Calculated properties

Calculations on cubic Li1 Ni4 Sb1 in F-43m with PBEsol (remark: without LO-TO splitting) yield a highest Γ-point phonon frequency of 381 1/cm.

Calculations on monoclinic As1 B3 P1 Sb1 in Cm with DD-RSH-CAM yield a calculated minimum vertical band gap of 1.625 eV.

With r²SCAN, we obtain for TiO2-II in Pbcn (-1.2% uniaxial strain along [010]) an average volume per atom of 10.2 A^3/atom. When unstrained TiO2 (P42/mnm) is measured, the volume is 10.41 Å³/atom (diffraction).

With r²SCAN, we obtain for orthorhombic yttrium monoaluminate in Imma (-3% uniaxial strain along [100]) a calculated energy band gap of 4.95 eV.

With PBEsol, we obtain for La2Pd2PBiO2 in P4mm (remark: without LO-TO splitting) a highest Γ-point phonon frequency of 381 1/cm.

Calculations on orthorhombic Ga1 Li1 S1 Se1 in I212121 (-1% biaxial strain in the (010) plane) with r²SCAN yield a calculated minimum vertical band gap of 3.186 eV.

With MACE-MPA-0+D3(BJ) (machine-learned potential), we obtain for rhombohedral Hf1 Mg1 O6 Sc1 Y1 in R3 (-2.4% biaxial strain in the (0001) plane) an average volume per atom of 11.9 A^3/atom.

With HSE06, we obtain for orthorhombic Ba1 Cu3 O5 Sr1 in Amm2 (-1% biaxial strain in the (001) plane) a density of states N(E) averaged over approximately E_F ± 0.2 eV of 0.123 states/eV per atom, an elastic strain energy of -5.422 meV per atom and an average in-plane stress (tensile positive) of 3.962 GPa.

With r²SCAN, we obtain for AgAuAl2Se4 in I-4 a ΔH_f of -0.65 eV/atom.

With HSE06, we obtain for tetragonal barium aluminum tantalate in P4/mmm a calculated minimum vertical band gap of 2.616 eV.

Calculations on chalcopyrite AgTlSe2 in I-42d with PET-MAD-S 1.6 (machine-learned potential) yield a lowest optical phonon frequency at Γ (imaginary shown as negative) of 21.84 1/cm.

With PBEsol, we obtain for tetragonal dimagnesium germanide in P4/nmm an average volume per atom of 20.2 A^3/atom.

With HSE06, we obtain for vanadium aluminium carbide MAX phase in P63/mmc a density of states N(E) averaged over approximately E_F ± 0.2 eV of 0.417 states/eV per atom.

Calculations on monoclinic zinc fluorotitanate in C2/m with HSE06 yield a calculated minimum vertical band gap of 6.679 eV.

With DD-RSH-CAM, we obtain for Sr3OS2 in P-3m1 a calculated minimum vertical band gap of 4.667 eV.

Calculations on Fe3Co4Ga in P4/mmm with PBEsol (remark: without LO-TO splitting) yield a highest Γ-point phonon frequency of 306 1/cm.